Calculated properties

Ba2CeBiO6 (space group P-1, No. 2)
functional: r²SCAN
volume: 16.9 Å³ per atom

Fe2WAl (space group Fm-3m, No. 225)
functional: PBEsol
volume: 12.2 Å³ per atom

MgNi2O4 (space group Pmma, No. 51)
functional: r2SCAN+U
volume: 10.0 Å³ per atom

W4ReSi10 (space group Immm, No. 71)
functional: r²SCAN
volume: 13.3 Å³ per atom

Ba24In15SbP32 (space group P1, No. 1)
functional: HSEsol
volume: 29.4 Å³ per atom

SiB2S (space group I-42d, No. 122)
functional: r²SCAN
volume: 12.1 Å³ per atom

magnesiochromite (magnesium chromite)
functional: r²SCAN
volume: 10.3 Å³ per atom
experiment: volume 10.32 Å³/atom (293 K, diffraction)

MgIn3SiAs4P (space group C222, No. 21)
functional: r²SCAN
volume: 25.7 Å³ per atom

Pb4MgTi2WO12 (space group Pmm2, No. 25)
functional: r²SCAN
volume: 12.8 Å³ per atom

Tl13Sb5O2 (space group P-1, No. 2)
functional: r2SCAN+rVV10
volume: 28.7 Å³ per atom

scrutinyite-type stannic oxide
functional: r²SCAN
volume: 11.9 Å³ per atom
experiment: SnO2 (P42/mnm): volume 11.92 Å³/atom (diffraction)

Na3CaPt6B2 (space group P6/mmm)
functional: r²SCAN
volume: 17.4 Å³ per atom

NiPd2Hg2Al2 (space group Cmmm, No. 65)
functional: r²SCAN
volume: 15.9 Å³ per atom

Cs3TlGa4Te8 (space group P2)
functional: r²SCAN
volume: 40.4 Å³ per atom

Ca2GdTaO6 (space group P21/c)
functional: r²SCAN
volume: 13.3 Å³ per atom

Ti3Ge (space group P42/n, No. 86)
functional: r²SCAN
volume: 16.9 Å³ per atom